Calculated properties

With PBE, we obtain for SnTeO4 [Cmmm] a bulk elastic modulus of 155 GPa.
With PBEsol, we obtain for δ-AuSn [P63/mmc] (-1% uniaxial strain along [11-20]) a lowest optical phonon frequency at Γ (imaginary shown as negative) of 53.58 1/cm.
With HSE03, we obtain for InN (indium(III) nitride) [F-43m] (under biaxial strain of +3% in the (111) plane) (remark: doubtful: the step to a band edge, which was taken from another method's bands, may not hold here) a calculated E$_{gap}$ of 0.00 eV. Experimentally, unstrained InN (zincblende, F-43m) has a band gap of 0.61 eV (direct).
Calculations on hexagonal potassium antimonide (P = 1.5 GPa) with r2SCAN yield an average volume per atom of 39.2 A^3/atom. In the lab, K3Sb (P63/mmc) at ambient pressure shows a volume of 42.02 Å³/atom (diffraction).
Calculations on Li$_3$Ag [Fm-3m] (under biaxial strain of +2.4% in the (001) plane) with r2SCAN yield an average volume per atom of 17.0 A^3/atom.
Calculations on HfWO$_5$ [Pmn2$_1$] with PBE yield a longest Hf–neighbour distance in the first coordination sphere of 2.128 angstrom.
With HSE06@PBE, we obtain for ordered Mg$_{0.75}$Zn$_{0.25}$O [Pm-3m] (P = 20 GPa) a calculated E$_{gap}$ of 4.91 eV.
With EAM (force field), we obtain for Ni$_2$PtPd [I4/mmm] an average volume per atom of 12.8 A^3/atom.